{"formula": "hexagonal Cd3Ag3Al2", "sg": "P-62m, no. 189", "xc": "GGA-PBEsol", "DOS near E_F (about ±0.2 eV) [states/eV per atom]": 0.282}
{"formula": "monoclinic KZrPO5", "sg": "C2/c, no. 15", "xc": "r²SCAN", "ΔH_f [eV/atom]": -2.9}
{"formula": "monoclinic CaAs2", "sg": "P2_1/m, no. 11", "xc": "HSE", "remark": "doubtful: differences from other cells or methods may come from unequal k-meshes, smearings or other settings", "lowest zone-centre optic mode frequency (negative when imaginary) [cm⁻¹]": 75.60}
{"formula": "trigonal Cu2AlGaO4", "sg": "P-3m1, no. 164", "case": "superlattice period 1 + 1", "xc": "GGA-PBEsol", "ε(0)": 10}
{"formula": "tetragonal KS8", "sg": "I-4m2, no. 119", "xc": "MS-B86bl", "volume [Å3/atom]": 36}
{"formula": "hexagonal Zr2Sn", "sg": "P6_3/mmc, no. 194", "xc": "HSE", "ΔH_f [eV/atom]": -0.6}
{"formula": "monoclinic Nb2WTaC4", "sg": "Cm, no. 8", "xc": "HISS+SOC", "DOS near E_F (about ±0.2 eV) [states/eV per atom]": 0.427}
{"formula": "V2Al2Zn", "sg": "P-1", "xc": "GGA-PBEsol", "volume [Å3/atom]": 14}
{"formula": "cubic Li3Al", "sg": "Fm-3m, no. 225", "xc": "GGA-PBEsol", "remark": "without LO-TO splitting", "highest Γ-point phonon frequency [cm⁻¹]": 388}
{"formula": "cubic KRbHgTe", "sg": "F-43m, no. 216", "xc": "WC", "conduction-band effective mass [m0]": 0.35}
{"formula": "tetragonal YPd2Ag4", "sg": "I4/mmm, no. 139", "xc": "GGA-PBEsol", "bulk elastic modulus [GPa]": 125}
{"formula": "LuAs2P", "sg": "Pm", "xc": "HSE", "remark": "doubtful: it includes the strain energy of another functional's geometry", "ΔH_f [eV/atom]": -0.8}
{"formula": "cubic CsRbKIrBr6", "sg": "F-43m, no. 216", "xc": "GGA-PBEsol", "harmonic mean of the directional hole effective masses [m0]": 2.337, "Hill shear modulus [GPa]": 5.16, "isotropic Young's modulus in the Voigt–Reuss–Hill (VRH) scheme [GPa]": 14.13, "highest zone-center phonon frequency of the computed cell [cm⁻¹]": 231.1, "polycrystalline Poisson's ratio ν (Hill average)": 0.370}
{"formula": "rhombohedral Zr2CSn", "sg": "R-3m, no. 166", "xc": "GGA-PBEsol", "bulk resistivity at room temperature [uOhm cm]": 26}
{"formula": "tetragonal ZnAg3Zr4Bi4", "sg": "I4mm, no. 107", "xc": "BEEF-vdW", "volume [Å3/atom]": 25}
{"formula": "rhombohedral Ba3Y4O9", "sg": "R-3, no. 148", "xc": "HSE", "theoretical smallest valence-to-conduction band gap at the same k-point [eV]": 5.014, "expt.": "Ba3Y4O9 (R3): band gap = 5.59 eV (powder, diffuse reflectance)"}
{"formula": "tetragonal Y3Ru2Ni", "sg": "P4/mmm, no. 123", "case": "biaxially strained by -1% in the (110) plane", "xc": "GGA-PBEsol", "strain energy per atom [meV/atom]": 2.205, "direction-averaged in-plane stress σ_ip (positive for tension) [GPa]": -1.929}
{"formula": "Ru2Al2Ge", "sg": "P-3m1", "xc": "GGA-PBEsol", "remark": "without LO-TO splitting", "highest Γ-point phonon frequency [cm⁻¹]": 365}
{"formula": "monoclinic SnSiS2Se2", "sg": "C2, no. 5", "xc": "WC", "harmonic mean of the directional hole effective masses [m0]": 0.758}
{"formula": "AgTl2TaO4", "sg": "Cm", "xc": "HSE", "volume [Å3/atom]": 20}
{"formula": "tetragonal Hf2Ge", "sg": "I4/mcm, no. 140", "xc": "r²SCAN", "DOS near E_F (about ±0.2 eV) [states/eV per atom]": 0.367, "isotropically averaged Drude plasma energy [eV]": 3.838, "intraband plasma frequency ω_p (E ∥ ab) [eV]": 2.926, "Drude plasma energy ħω_p along the c axis [eV]": 5.201, "ρ_0λ averaged over transport directions [10⁻¹⁶ Ω m²]": 18.19, "resistivity–mean free path product in the basal plane [10⁻¹⁶ Ω m²]": 28.29}
{"formula": "hexagonal ZnTe", "sg": "P6_3mc, no. 186", "case": "at 2 GPa", "xc": "HSE", "(V − V_0)/V_0 [%]": -3.794}
{"formula": "hexagonal TiSe2", "sg": "P6_3mc, no. 186", "case": "biaxially strained by -0.8% in the (0001) plane", "xc": "rVV10", "lowest zone-centre optic mode frequency (negative when imaginary) [cm⁻¹]": 20.91}
{"formula": "trigonal Nb6CN5", "sg": "P-31m, no. 162", "xc": "r²SCAN", "bulk resistivity at room temperature [uOhm cm]": 25}
{"formula": "trigonal CsTiO6I", "sg": "P312, no. 149", "case": "biaxially strained by -2% in the (0001) plane", "xc": "GGA-PBEsol", "ε(0)": 10}
{"formula": "orthorhombic CdHg3ZnSe5", "sg": "Imm2, no. 44", "case": "at 8 GPa", "xc": "r²SCAN", "volume [Å3/atom]": 25}
{"formula": "trigonal MnCdZnO3", "sg": "P-3m1, no. 164", "xc": "SevenNet-l3i5 (machine-learned potential)", "remark": "not the ground state", "elastic constant C44 [GPa]": 44.30, "polycrystalline Poisson's ratio ν (Hill average)": 0.361, "polycrystalline longitudinal sound velocity [km/s]": 5.500, "speed of sound (shear waves, polycrystal) [km/s]": 2.567, "Debye temperature Θ_D from the average sound velocity [K]": 378.8}
{"formula": "orthorhombic ZrTiNi4Si4", "sg": "Cmmm, no. 65", "xc": "HISS", "DOS near E_F (about ±0.4 eV) [states/eV per atom]": 0.388, "highest zone-center phonon frequency of the computed cell [cm⁻¹]": 528.2, "mixing enthalpy with respect to I4/mmm ZrNi2Si2 and I4/mmm TiNi2Si2 [meV/atom]": 13.81}
{"formula": "orthorhombic Mo2IrCuAl2", "sg": "F222, no. 22", "xc": "HSE", "DOS near E_F (about ±0.2 eV) [states/eV per atom]": 0.294}
{"formula": "cubic ZrAu2Al", "sg": "Fm-3m, no. 225", "xc": "r²SCAN", "DOS near E_F (about ±0.2 eV) [states/eV per atom]": 0.315, "mean Fermi speed [10⁵ m/s]": 7.598}
{"formula": "tetragonal Al3TiRh4", "sg": "P4/mmm, no. 123", "case": "in the Mg3TiRh4 lattice", "xc": "r2SCAN+D3(BJ)-ATM", "DOS near E_F (about ±0.2 eV) [states/eV per atom]": 0.551}
{"formula": "monoclinic Mo3SSe4Te", "sg": "Cm, no. 8", "case": "biaxially strained by -3.6% in the (100) plane", "xc": "rVV10", "remark": "doubtful: two programs disagree under rVV10", "strain energy per atom [meV/atom]": 20.81}